DFT results

CHGNet 0.3.0 (machine-learned potential) gives rhombohedral Pb₃Sn₃WO₁₂ (#146) (remark: without LO-TO splitting) an ω_max(Γ) of 714 cm^-1. Buckingham (force field) predicts that rutile (titanium dioxide) (+2.25% (001) biaxial strain, out-of-plane dimension fixed) (remark: without LO-TO splitting) has an ω_max(Γ) of 793 cm^-1. When unstrained TiO2 (rutile, P42/mnm) is measured, the highest zone-centre phonon is 826 cm⁻¹ (B2g, highest Raman-active mode). PBEsol gives tetragonal SnSrTi₂O₆ (#123) (remark: without LO-TO splitting) an ω_max(Γ) of 793 cm^-1. GFN1-xTB (tight binding) predicts that monoclinic B₆P₅As (#8) (remark: without LO-TO splitting) has an ω_max(Γ) of 774 cm^-1. PBE+D3(BJ) gives hexagonal WS₂ (tungsten disulfide) (#194) (under uniaxial strain of +3% in the [11̄00] direction) (remark: without LO-TO splitting) an ω_max(Γ) of 433 cm^-1. Experimentally, unstrained WS2 (P63/mmc) has a highest zone-centre phonon of 438.3 cm⁻¹ (powder, 300 K, infrared reflectance). PBEsol gives hexagonal LaGa₂ (#191) (remark: without LO-TO splitting) an ω_max(Γ) of 249 cm^-1. r²SCAN+rVV10 predicts that tetragonal iron(II) telluride (#129) (remark: doubtful; without LO-TO splitting) has an ω_max(Γ) of 265 cm^-1. PET-OMat-S (machine-learned potential) gives orthorhombic ZrTiCu₂ (#51) (remark: without LO-TO splitting) an ω_max(Γ) of 239 cm^-1. PET-OMAD-S (machine-learned potential) predicts that tetragonal LuInAl₂As₄ (#123) (remark: without LO-TO splitting) has an ω_max(Γ) of 208 cm^-1. LDA gives copper iodide-V (under uniaxial strain of +2% in the [110] direction) (remark: without LO-TO splitting) an ω_max(Γ) of 181 cm^-1. In experiments on unstrained CuI (F-43m), the highest zone-centre phonon is 133 cm⁻¹ (single crystal, 80 K, Raman). PET-OMAD-S (machine-learned potential) predicts that gamma-titanium aluminide (under 3 GPa pressure) (remark: without LO-TO splitting) has an ω_max(Γ) of 322 cm^-1. PBEsol gives tetragonal CoTiAl (#107) (remark: without LO-TO splitting) an ω_max(Γ) of 356 cm^-1.